- Co₂(AsO₄)F (I4₁/amd): r2SCAN+rVV10 site magnetic moment (max.) 2.56 Bohr magnetons, saturation magnetic polarisation Js 0.00 T, energetic preference for ferromagnetism over the lowest-lying alternative ordering -17 meV per magnetic atom
- Rb₂CrO₄ (C2/m): r2SCAN (remark: the crystal is unstable) energy cost of O₂ loss 5.15 eV per molecule
- B1 RbI: PBE formation enthalpy -1.52 eV per atom; vs lab value: formation enthalpy = -1.7 eV/atom (298 K, thermochemical table)
- PbS₂O₆ (R3̄): r2SCAN+rVV10 ρ 4.27 g cm⁻³, energy relative to competing phases 79 meV/atom, cohesion energy 4.31 eV per atom
- Cu13Ti5Se16 (I-42m): r2SCAN+rVV10 cell volume per atom 20.8 Å³ per atom
- MnPoBr₆ (P3̄1c): r2SCAN+U+rVV10 (remark: the magnetic order is undecided) magnetization M 0.00 μB/atom
- K2MoO4 (Fd-3m): HSE06 formation enthalpy -2.07 eV per atom; vs lab value: K2MoO4 (C2/m): formation enthalpy = -1497.9 kJ/mol, or -2.2178 eV/atom
- PCl₇ (P4̄2₁m): r2SCAN+D4 computed band-gap energy 2.89 eV
- K₂MgCrF₆ (P4/mmm): HSE06 band gap narrowing due to parallel spin alignment (HSE06) 1.37 eV, HSE06 band gap Eg for ferromagnetic ordering 2.49 eV
- NaRuAsO₆ (C2): r2SCAN computed band-gap energy 0.30 eV
- Ca2AlVO6 (R-3): r2SCAN formation enthalpy -3.12 eV per atom
- CrTeBr (I4₁md): r2SCAN+rVV10 cell volume per atom 26.4 Å³ per atom